Calculated properties

BaTiTe₃ (P3m1) was studied in PBEsol, where its calculated direct gap E_g,dir equals 0.335 eV.
Within PBEsol, tetragonal yttrium oxyfluoride (P4/nmm) is found to have a volume of 13 Å³/atom. As measured, YOF (R-3m) has a volume of 13.10 Å³/atom (diffraction).
Within PBEsol, CsHgAlF₆ (P312) is found to have an electron effective mass of 0.83 m0.
PtSbS (P2₁3) (P = 4 GPa) was studied in HSE06, where its density of states within about 0.4 eV of the Fermi energy equals 0.328 states/eV per atom.